Computed values

Q: What does SevenNet-l3i5 (machine-learned potential) give for orthorhombic Au4Cu3In intermetallic in Fmmm, No. 69 (remark: doubtful: it relaxed to a cell whose proportions differ from the given one's by over 8%)?
A: The volume is 16.3 Å³/atom.

Task: estimate the r²SCAN+rVV10 result for tetragonal cupric oxide (CuO) in P42/mmc, No. 131.
Answer: volume 10.6 Å³/atom
As measured, CuO (C2/c) has a volume of 10.13 Å³/atom (diffraction).

Q: What does r2SCAN give for monoclinic Cu4Sn3SiP8 in C2, No. 5?
A: The volume is 20.1 Å³/atom.

Task: estimate the PET-OMAD-S (machine-learned potential) result for orthorhombic WIr3 intermetallic in Pmmn, No. 59.
Answer: volume 14.3 Å³/atom
In the lab, WIr3 (P63/mmc) shows a volume of 14.35 Å³/atom (diffraction).

Task: estimate the rVV10 result for orthorhombic HfNiSb (hafnium nickel antimonide) in Pmma, No. 51.
Answer: volume 21.6 Å³/atom

Task: estimate the PBEsol result for monoclinic AgAu3Sn intermetallic in C2/c, No. 15.
Answer: volume 18.1 Å³/atom

Task: estimate the SevenNet-l3i5 (machine-learned potential) result for rhombohedral Pt3TiNi2Al9 intermetallic in R3, No. 146.
Answer: volume 15.8 Å³/atom

Q: What does HSE06 give for orthorhombic Cs2CaICl3 in Immm, No. 71?
A: The volume is 42.0 Å³/atom.

Q: What does PET-OMat-S (machine-learned potential) give for orthorhombic Ba3SnCl2 (barium tin chloride) in Immm, No. 71?
A: The volume is 39.5 Å³/atom.

Q: What does r2SCAN give for monoclinic PbSnSeTe in P2/m, No. 10?
A: The volume is 31.1 Å³/atom.

Task: estimate the BEEF-vdW result for cubic GaMg3 intermetallic in Pm-3m, No. 221.
Answer: volume 20.8 Å³/atom

Q: What does r²SCAN+SOC give for hexagonal YPd2Sn intermetallic in P63/mmc, No. 194?
A: The volume is 20.1 Å³/atom.
When YPd2Sn (Fm-3m) is measured, the volume is 18.96 Å³/atom (diffraction).

Q: What does r2SCAN give for monoclinic lutetium monosilicide (LuSi) in P21/m, No. 11?
A: The volume is 19.8 Å³/atom.

Q: What does PBEsol give for Nb2Ga in I4/mmm?
A: The volume is 16.7 Å³/atom.

Q: What does r2SCAN give for orthorhombic MgZn3Se2Te2 in Pmm2, No. 25?
A: The volume is 26.6 Å³/atom.

Task: estimate the PBEsol result for cubic NbAg intermetallic in Pm-3m, No. 221.
Answer: volume 17.3 Å³/atom

Q: What does PBEsol give for orthorhombic ordered In0.75Al0.25Sb in Amm2, No. 38?
A: The volume is 33.2 Å³/atom.

Q: What does EAM (force field) give for tetragonal CoNi4 intermetallic in I4/m, No. 87?
A: The volume is 10.9 Å³/atom.

Q: What does r2SCAN give for triclinic CaMg3Nb2N6 (calcium magnesium niobium nitride) in P1, No. 1?
A: The volume is 13.1 Å³/atom.

Task: estimate the PET-OMat-S+D3(BJ) (machine-learned potential) result for HfZr2S5Te in P1.
Answer: volume 23.3 Å³/atom

Task: estimate the r2SCAN result for CaF2-type nickel disilicide.
Answer: volume 13.0 Å³/atom
Experiment gives it a volume of 13.17 Å³/atom (diffraction).

Q: What does PBEsol give for tetragonal Ta5W4 intermetallic in I4/mmm, No. 139?
A: The volume is 16.7 Å³/atom.

Q: What does PBEsol give for cubic AuSnBi intermetallic in F-43m, No. 216?
A: The volume is 26.5 Å³/atom.

Q: What does SCAN+rVV10 give for TiNbAl in P63/mmc?
A: The volume is 16.6 Å³/atom.